Computed values

Calculations on In2AlGaN4 in P3m1 with PBEsol yield a calculated band gap Eg of 0.63 eV. With PBEsol, we obtain for the (111) surface of Co3Mn in Pm-3m (3.9 Å film) (remark: doubtful) a calculated band gap Eg of 0.00 eV. Calculations on a (11-20)-oriented CuPt-ordered In₀.₅Al₀.₅P surface in No. 160 (8.1 Å film) with HSE06@PBE yield a calculated band gap Eg of 2.18 eV. When In0.5Al0.5P (zincblende random alloy, F-43m) is measured, the smallest direct gap is 2.6 eV (film, low-temperature optical absorption). Calculations on weberite Na₂NiGaF₇ with HSE06 (remark: not the ground state) yield a calculated band gap Eg of 5.66 eV. Calculations on a (11-20)-oriented AlBN₂ surface in No. 156 (7.1 Å film) with PBEsol+D3(BJ) yield a calculated band gap Eg of 2.55 eV. Calculations on a slab cut parallel to the (001) plane of Ba₂SnO₄ (about 13 Å thick, with Sr for the outermost Ba) with HSE06@PBE yield a calculated band gap Eg of 4.15 eV. Calculations on Hf₄TiSnS₁₂ in No. 2 with r²SCAN+D3(BJ) yield a calculated band gap Eg of 0.59 eV. With HSE03, we obtain for ordered KBr₀.₅Cl₀.₅ in No. 123 a calculated band gap Eg of 5.77 eV.